Computed values

SrN3Br (space group P2_1/m), constrained to the SrN3Cl lattice by r²SCAN+D3(BJ) (remark: without LO-TO splitting) => ω_max(Γ) 2182 cm⁻¹
SiGe (space group P-6m2) by HSE06 hybrid DFT (remark: without LO-TO splitting) => ω_max(Γ) 475 cm⁻¹; vs observed: Si0.5Ge0.5 (diamond-type random alloy, Fd-3m): highest zone-centre phonon = 490 cm⁻¹ (film, 300 K, Raman scattering)
Mg2PbSiAs4 (space group I-4) by BEEF-vdW (remark: without LO-TO splitting) => ω_max(Γ) 355 cm⁻¹
In3Ga2P5 (space group R3m) by DFT (PBEsol) (remark: without LO-TO splitting) => ω_max(Γ) 369 cm⁻¹
SrIr2O6 (space group P-31m), +3.6% shear strain between [11-20] and [1-100] by r2SCAN meta-GGA (remark: doubtful; without LO-TO splitting) => ω_max(Γ) 675 cm⁻¹
zinc-blende CdSe (space group F-43m), -3% uniaxial strain along [110] by SevenNet-l3i5 (machine-learned potential) (remark: without LO-TO splitting) => ω_max(Γ) 166 cm⁻¹; vs observed: unstrained CdSe (zincblende, F-43m): zone-centre TO phonon = 169 cm⁻¹ (300 K)
CuAl3P2Se2 (space group P-4m2), (001) in-plane biaxial strain of +2% by r2SCAN meta-GGA (remark: without LO-TO splitting) => ω_max(Γ) 438 cm⁻¹
ScRhZn4 (space group F-43m) by DFT (PBEsol) (remark: without LO-TO splitting) => ω_max(Γ) 349 cm⁻¹
Ni6BSn2 (space group Fm-3m) by PET-OMat-S (machine-learned potential) (remark: without LO-TO splitting) => ω_max(Γ) 622 cm⁻¹
B3N2P (space group Imm2), (100) biaxial strain, ε_∥ = +3.6%, ε_⊥ = 0 by DFT (PBEsol) (remark: without LO-TO splitting) => ω_max(Γ) 909 cm⁻¹
Au4In3GaO8 (space group P-3m1) by DFT (PBEsol) (remark: without LO-TO splitting) => ω_max(Γ) 658 cm⁻¹
Ga3AlP2Sb2 (space group Cmm2), [001] axis strained uniaxially by +3% by HSE06 hybrid DFT (remark: without LO-TO splitting) => ω_max(Γ) 386 cm⁻¹
ZrPtGa (space group P63/mmc), +1.5% uniaxial strain along [11-20] by PET-MAD-S 1.6 (machine-learned potential) (remark: without LO-TO splitting) => ω_max(Γ) 257 cm⁻¹
In2GaAlSb4 (space group I-4) by r2SCAN meta-GGA (remark: without LO-TO splitting) => ω_max(Γ) 308 cm⁻¹
Ca2SnTe3 (space group P-3m1) by DFT (PBEsol) (remark: without LO-TO splitting) => ω_max(Γ) 214 cm⁻¹
Cd3Zn3Se5Te (space group P3m1) by Stillinger-Weber (force field) (remark: without LO-TO splitting) => ω_max(Γ) 317 cm⁻¹
AgCuF6 (space group P312) by PET-OMat-S (machine-learned potential) (remark: without LO-TO splitting) => ω_max(Γ) 474 cm⁻¹
KIF2 (space group P6_3/mmc), (10-10) in-plane biaxial strain of +1.5% by PET-MAD-S 1.6 (machine-learned potential) (remark: without LO-TO splitting) => ω_max(Γ) 476 cm⁻¹
CsRbGe2F6 (space group Pm) by PBE0-1/3+SOC (remark: without LO-TO splitting) => ω_max(Γ) 576 cm⁻¹
alpha-GeTe (space group R3m), strained +0.75% in shear between [0001] and [1-100] by AM05 (remark: without LO-TO splitting) => ω_max(Γ) 123 cm⁻¹; vs observed: unstrained GeTe (rhombohedral ferroelectric, R3m): highest zone-centre phonon = 127 cm⁻¹ (Raman scattering)
Hf3Se5Te (space group P3m1) by r²SCAN+D3(BJ) (remark: without LO-TO splitting) => ω_max(Γ) 228 cm⁻¹
Ti2HgCl4 (space group C2/m) by r²SCAN+D3(BJ) (remark: without LO-TO splitting) => ω_max(Γ) 403 cm⁻¹
Al4PAsSb2 (space group R3m), +2.4% shear strain between [1-100] and [11-20] by r2SCAN meta-GGA (remark: without LO-TO splitting) => ω_max(Γ) 424 cm⁻¹
TiRuAl2 (space group F-43m) by B1WC (remark: without LO-TO splitting) => ω_max(Γ) 391 cm⁻¹